According to r2SCAN+rVV10, HgSnBi2 (No. 59) has an atomic volume of 29.1 Å³/atom. At the r2SCAN meta-GGA level, B20 nickel monosilicide shows an atomic volume of 11.1 Å³/atom. When NiSi (Pnma) is measured, the volume is 12.10 Å³/atom (diffraction). According to r2SCAN meta-GGA, thulium stannate (Tm2Sn2O7) (No. 227) has an atomic volume of 12.4 Å³/atom. According to DFT (PBEsol), DyCr2Si2C (No. 123) has an atomic volume of 13.2 Å³/atom. According to r2SCAN meta-GGA, iron uranate (FeUO4) (No. 60) has an atomic volume of 12.5 Å³/atom. Experiment gives it a volume of 12.42 Å³/atom (diffraction). According to r2SCAN meta-GGA, NaMgRhH6 (No. 163) has an atomic volume of 10.5 Å³/atom. According to r2SCAN meta-GGA, Nd2Fe15Co2 (No. 166) has an atomic volume of 14.1 Å³/atom. At the r2SCAN meta-GGA level, BaAg2As2 (I4/mmm) shows an atomic volume of 23.5 Å³/atom. In experiments on it, the volume is 23.02 Å³/atom (295 K, diffraction).